Computed values

We ran HSE06 hybrid DFT on Tl$_{2}$HgSiSe$_{4}$ (I-42m) and found that its V/N is 28.1 A^3/atom.
When Zr6WPt (I4/mmm) is calculated with r2SCAN+SOC, the V/N is 20.7 A^3/atom.
In experiments on InAs (F-43m), the volume is 27.79 Å³/atom (diffraction). We ran GFN1-xTB (tight binding) on rock-salt InAs (Fm-3m) and found that its V/N is 19.6 A^3/atom.
As measured, Se (P3121) has a volume of 27.10 Å³/atom (diffraction). We ran PBEsol+D3(BJ) on trigonal Se (P3$_{1}$21) (remark: doubtful: it relaxed to a cell whose proportions differ from the given one's by over 8%) and found that its V/N is 22.3 A^3/atom.
When Cs$_{2}$NaZnF$_{6}$ (Fm-3m) (at 16 gigapascals) is calculated with DFT (PBEsol), the V/N is 13.1 A^3/atom.
When Zn3S2Se (P-4m2) is calculated with r2SCAN meta-GGA, the V/N is 20.6 A^3/atom.
We ran vdW-DF3-opt2 on Sn3Hg2PbS6 (P-31m) and found that its V/N is 24.0 A^3/atom.
We ran optB86b-vdW on LiSr$_{2}$AuO$_{4}$ (P4/mmm) and found that its V/N is 14.0 A^3/atom.
When MgIrAgAl (F-43m) is calculated with MS2, the V/N is 15.1 A^3/atom.
We ran DFT-LDA on LuCo2BGe (I4mm) and found that its V/N is 12.2 A^3/atom.
When B19 MoPt is calculated with N12, the V/N is 15.0 A^3/atom.
When MgO (Fm-3m) is measured, the volume is 9.44 Å³/atom (diffraction). When MgO (R-3m) is calculated with PET-MAD-S 1.6 (machine-learned potential), the V/N is 9.4 A^3/atom.
When Li$_{2}$CaOS (P4/mmm) is calculated with DFT-LDA, the V/N is 13.8 A^3/atom.
We ran HSE06 hybrid DFT on MgCd$_{2}$S$_{2}$Se (Imm2) (at 1 gigapascals) and found that its V/N is 25.2 A^3/atom.
When InGa2BAsP3 (Cm) is calculated with PET-OMat-S (machine-learned potential), the V/N is 20.2 A^3/atom.
We ran r2SCAN+rVV10 on FrRuF$_{6}$ (R-3) and found that its V/N is 17.4 A^3/atom.
When Sn2Pb3Si3 (Cmm2) (-1% biaxial strain in the (001) plane) is calculated with PET-MAD-S 1.6 (machine-learned potential), the V/N is 30.8 A^3/atom.
When SnSi2P3 (P1) is calculated with rVV10 (remark: doubtful: it relaxed to a cell whose proportions differ from the given one's by over 8%), the V/N is 23.1 A^3/atom.
When Li$_{2}$NaInCl$_{6}$ (R3) (-2.4% biaxial strain parallel to (10-10)) is calculated with HSE06 hybrid DFT, the V/N is 21.8 A^3/atom.
When Ta$_{2}$W$_{3}$C$_{5}$ (Amm2) is calculated with r2SCAN+D3(BJ), the V/N is 10.7 A^3/atom.
We ran DFT (PBEsol) on HfFe5 (F-43m) (+2.4% uniaxial strain along [110]) and found that its V/N is 12.6 A^3/atom.
When PtPbF$_{6}$ (R-3) is calculated with DFT (PBEsol) (remark: doubtful: two programs disagree under PBEsol), the V/N is 16.3 A^3/atom.
Experiment gives unstrained Ti2N (P42/mnm) a volume of 12.37 Å³/atom (diffraction). We ran DFT (PBEsol) on epsilon-Ti$_{2}$N (uniaxially strained by +1.5% along [110]) and found that its V/N is 12.1 A^3/atom.
Experimentally, ZrGeO4 (I41/a) has a volume of 10.41 Å³/atom (diffraction). We ran HSE06 hybrid DFT on ZrGeO$_{4}$ (I4$_{1}$/a) and found that its V/N is 10.4 A^3/atom.